Simulation summary

- Mg2Zn2S3Se (P3m1), (0001) in-plane biaxial strain of +1.6%, no out-of-plane cell relaxation: GLLB-SC calculated electronic band gap 3.24 eV
- MgZn2O3 (Cm), -1.2% biaxial strain parallel to (100): HSE06@PBE calculated electronic band gap 3.39 eV; vs experimental value: MgZn2O3 (alloy, P63mc): band gap = 3.99 eV (film, optical transmission)
- Mg4HfSiO8 (C2/m), uniaxially strained by -1% along [010]: SCAN calculated electronic band gap 3.95 eV
- Sb2S3 (C2/m), uniaxially strained by -1.5% along [100]: PBE0@PBE calculated electronic band gap 1.97 eV; vs experimental value: unstrained Sb2S3 (antimonite, Pnma): band gap = 1.7 eV
- La2Au4AgPb (R-3m), -3% biaxial strain in the (10-10) plane: PW91 calculated electronic band gap 0.00 eV
- Sc2AlGaN4 (P-1), ordered, space group P-1, 80% unlike pairs: AM05 calculated electronic band gap 0.92 eV
- B2PN (P-4m2), -0.8% biaxial strain in the (001) plane: hybrid DFT (HSE06) calculated electronic band gap 1.39 eV
- Sr2AlNbO6 (P4/mmm), constrained to the Sr2RuNbO6 lattice: DFT-PBE calculated electronic band gap 0.62 eV